We ran DFT (r2SCAN) on Be2Ni3Zn3 (space group P4/mmm, #123) and found that its calculated electronic band gap is 0.00 eV.
We ran DFT (PBE) on gersdorffite-Pca21 (nickel arsenic sulfide) and found that its calculated electronic band gap is 0.00 eV.
When enargite-type copper selenophosphate is calculated with r2SCAN+D3, the calculated electronic band gap is 0.40 eV. Measurements on it find an optical gap of 1.4 eV (at room temperature, by diffuse reflectance, on a powder).
When O12Sc6W (space group R-3, #148) is calculated with hybrid DFT (HSE06), the calculated electronic band gap is 4.68 eV.
When CaBeF4 (space group I41/amd) is calculated with r2SCAN+rVV10, the calculated electronic band gap is 8.91 eV.
We ran hybrid DFT (HSE06) on Hg3Se4Zn (space group I-42m, #121) and found that its calculated electronic band gap is 0.39 eV.
We ran hybrid DFT (HSE06) on Cl6HoNa3 (space group P21/c, #14) (remark: 4f levels left out) and found that its calculated electronic band gap is 6.81 eV.
When LuYZr2N4 (space group P4/mmm) is calculated with DFT (r2SCAN), the calculated electronic band gap is 0.00 eV.
We ran hybrid DFT (HSE06) on tetragonal AgCl2Cs and found that its calculated electronic band gap is 3.59 eV. Experiment gives AgCl2Cs (Cmcm) an optical gap of 4.38 eV (powder, indirect, microcrystals grown with NaCl additive (Na/Ag = 0.5), Tauc plot).
We ran DFT (r2SCAN) on AgInTe2 (silver indium telluride) (space group I41/amd, #141) and found that its calculated electronic band gap is 0.00 eV. In the lab, AgInTe2 (I-42d) shows a band gap of 0.93 eV.
When AlCoO3 (space group R3c, #161) is calculated with r2SCAN+U, the calculated electronic band gap is 2.53 eV.
When MnO6Ru2 (space group P-31m, #162) is calculated with r2SCAN+U, the calculated electronic band gap is 0.00 eV.
When TlAg(NO2)2 (space group C2/m) is calculated with G0W0 with spin-orbit coupling, the calculated electronic band gap is 3.03 eV.
When C4PdRb2 (space group P-3m1, #164) is calculated with r2SCAN+rVV10, the calculated electronic band gap is 1.68 eV.
When BF5HNa (space group P-1, #2) is calculated with hybrid DFT (HSE06), the calculated electronic band gap is 10.32 eV.
When MoNaO2 (space group P-1, #2) (start: r²SCAN) is calculated with GW (G0W0@r2SCAN), the calculated electronic band gap is 2.01 eV.
When Fe2O3·2H2O (space group C2, #5) is calculated with DFT (PBE), the calculated electronic band gap is 1.59 eV.
We ran hybrid DFT (HSE06) on Ag2BaGeSe4 (space group I222, #23) and found that its calculated electronic band gap is 0.92 eV. Experimentally, Ag2BaGeSe4 (I222) has a band gap of 1.57 eV (298 K, diffuse reflectance).
We ran hybrid DFT (HSE06) on BaH2 (space group P63/mmc) and found that its calculated electronic band gap is 2.67 eV.
We ran hybrid DFT (HSE06) on LiNiO2 (lithium nickel oxide) (space group C2/c, #15) and found that its calculated electronic band gap is 1.89 eV. As measured, LiNiO2 (R-3m) has a band gap of 0.4 eV (powder).
We ran hybrid DFT (HSE06) on As2Na2Ra (space group I4/mmm, #139) and found that its calculated electronic band gap is 0.27 eV.
We ran DFT (PBE) on B2GeTa5 (space group I4/mcm, #140) and found that its calculated electronic band gap is 0.00 eV.
We ran DD-r2SCANH with spin-orbit coupling on CdHg4O5 (space group Imm2, #44) and found that its calculated electronic band gap is 2.27 eV.
When Hf2N2Te (space group I4/mmm, #139) is calculated with hybrid DFT (HSE06), the calculated electronic band gap is 0.17 eV.